DFT results

| Crystal | Symmetry | Method | Remark | Result | experiment |
|---|---|---|---|---|---|
| ZnAl2O4 spinel | Fd-3m | SCAN | - | elastic stiffness c33 312 GPa; elastic stiffness c44 150 GPa; elastic stiffness c66 150 GPa | C44 139 GPa (spinel, single crystal, 298 K, Brillouin scattering) |
| orthorhombic LaRhO3 | - | r²SCAN+D3 | - | lattice parameter along the a axis 5.728 angstrom; lattice parameter b 7.883 angstrom; c 5.502 angstrom | a = 3.94 Å (perovskite type, on the paper's own axes) |
| olivine-type LiNiPO4 | - | PBE+D3 | D3 may have made this false | spin contribution to the Ni magnetic moment 1.55 μ_B | ordered moment 2.2 μB (for Ni, give or take 0.2, at 5 K, by neutron diffraction, on a single crystal) |
| B2 LaMg | Pm-3m, cubic | r²SCANh | - | lattice parameter along the a axis 3.983 angstrom | a = 3.965 Å (CsCl type, 298 K) |